Simulation summary

At the r2SCAN+rVV10 level, monoclinic Ti3CrSe6S2 (Cm, monoclinic) shows a mass density of 4.86 g/cm^3, a ΔE vs. competing phases of 26 meV atom⁻¹, an atomisation energy per atom of 4.59 eV atom⁻¹ and a DOS at the Fermi level of 0.30 per eV per atom. According to PBEsol, the (013) face of orthorhombic chromium thorium nitride CrTh2N3 (Immm, orthorhombic) has a surface energy σ of 1.77 J/m². At the r2SCAN+U level, Na11Cu7O12 (Cm) shows a bulk modulus of 69 GPa. At the r2SCAN+rVV10 level, monoclinic Cr2Rb2Te2S (P2/m, monoclinic) shows a bulk modulus of 31 GPa. According to r2SCAN, the (110) face of orthorhombic calcium scandium oxide CaSc2O4 (Cmcm, orthorhombic) has a surface energy σ of 1.38 J/m². At the r2SCAN+U level, monoclinic titanium vanadium oxide Ti2V2O7 (C2/m, monoclinic) shows a highest magnetic moment on any atom of 1.53 Bohr magnetons, a magnetic polarization J of 0.00 T and an energy change from FM to the most stable non-FM ordering of -3 meV per magnetic atom. At the HSE06 level, orthorhombic FeLi2P4O12 (Pmna, orthorhombic) shows a formation enthalpy of -2.29 eV atom⁻¹. At the r2SCAN level, trigonal strontium magnesium ruthenium hydride SrMg2RuH8 (P-3m1, trigonal) shows a bulk modulus of 54 GPa. At the r2SCAN+U level, monoclinic niobium vanadium oxide NbV2O6 (P21, monoclinic) shows a formation enthalpy of -2.71 eV atom⁻¹. At the r2SCAN level, orthorhombic hafnium tantalum arsenide Hf5TaAs3 (Pnnm, orthorhombic) shows a shear modulus G of 77.7 GPa and a Young's modulus E of 199 GPa. At the r2SCAN+rVV10 level, the (11-20) surface of Cr2Al (P-3m1) shows a surface energy σ of 2.44 J/m². At the r2SCAN+U level, tetragonal dysprosium vanadium oxide DyV8O12 (I41/amd, tetragonal) shows a bulk modulus of 186 GPa. At the r2SCAN level, the (001) face of tetragonal lanthanum manganese cobalt silicide LaMnCoSi2 (P4/nmm, tetragonal) shows a surface energy σ of 1.51 J/m². According to r2SCAN+U, orthorhombic zinc cobalt oxide ZnCoO2 (Pna21, orthorhombic) has a magnetization M of 0.00 Bohr magnetons per atom. According to r2SCAN+rVV10, rhombohedral bismuth copper oxide BiCuO2 (R-3m, rhombohedral) has an atomic volume of 17.0 Å3/atom. At the r2SCANh level, rhombohedral sodium lead selenide Na3PbSe (R-3m, rhombohedral) shows a formation enthalpy of -0.84 eV atom⁻¹. At the r2SCAN level, CaSn6 (R-3m) shows a mass density of 5.27 g/cm^3, a ΔE vs. competing phases of 48 meV atom⁻¹, an atomisation energy per atom of 3.28 eV atom⁻¹ and a DOS at the Fermi level of 0.05 per eV per atom. At the r2SCAN+U level, trigonal lanthanum iron aluminum oxide La3FeAl2O9 (P-3c1, trigonal) shows a mass density of 6.54 g/cm^3 and a ΔE vs. competing phases of 18 meV atom⁻¹. According to r2SCAN+rVV10, monoclinic SiAs2Se5 (P21/c, monoclinic) has a formation enthalpy of -0.27 eV atom⁻¹. According to PBEsol, TaMoMn4Al2 (P4/mmm) has a formation enthalpy of -0.21 eV atom⁻¹. According to r2SCAN, rhombohedral Ti3B2C2 (R-3m, rhombohedral) has a shear modulus G of 223 GPa and a Young's modulus E of 519 GPa. According to r2SCAN+rVV10, orthorhombic lanthanum bismuth palladium sulfide LaBiPdS5 (Pmc21, orthorhombic) has a formation enthalpy of -1.01 eV atom⁻¹. At the the learned potential PET-MAD, at its own relaxed structure and not DFT's level, tetragonal titanium ruthenium silicide Ti2RuSi (P4/mmm, tetragonal) shows a MLIP-relaxed volume of 14.49 Å3/atom, a formation energy ΔE_f with structures relaxed and evaluated by a machine-learned interatomic potential of -0.601 eV atom⁻¹ and a MLIP energy above competing phases (MLIP-relaxed structures) of 262 meV atom⁻¹. According to r2SCAN, orthorhombic beryllium oxide BeO (Pbca, orthorhombic) has an atomic volume of 7.1 Å3/atom. Experimentally, BeO (P63mc) has a volume of 6.90 Å³/atom (diffraction).